rhombohedral tungsten(III) fluoride (space group R-3c)
functional: DFT (PBE)
remark: doubtful: it relaxed to a cell whose proportions differ from the given one's by over 8%
cell volume per atom: 14 Å^3/atom

monoclinic Cd3 Mg1 Se2 Te2 (space group Pm)
functional: PET-OMAD-S (machine-learned potential)
cell volume per atom: 31 Å^3/atom

cubic Ca1 La1 Ni2 S6 (space group Fm-3m)
functional: DFT (PBE)
cell volume per atom: 19 Å^3/atom

V6GeSi (space group Pm-3)
functional: SevenNet-l3i5 (machine-learned potential)
cell volume per atom: 13 Å^3/atom

rhombohedral C4 Hf3 W1 (space group R-3m)
functional: DFT (PBE)
cell volume per atom: 12 Å^3/atom

orthorhombic Co1 Hf2 Ni3 Si4 (space group C222), -0.75% (001) biaxial strain
functional: SevenNet-0 (machine-learned potential)
cell volume per atom: 13 Å^3/atom

hexagonal nickel monosilicide (space group P63/mmc)
functional: DFT (PBE)
cell volume per atom: 16 Å^3/atom
measured: NiSi (Pnma): volume = 12.10 Å³/atom (diffraction)

laffittite (AgHgAsS3)
functional: SevenNet-l3i5 (machine-learned potential)
cell volume per atom: 24 Å^3/atom
measured: volume = 21.86 Å³/atom (diffraction)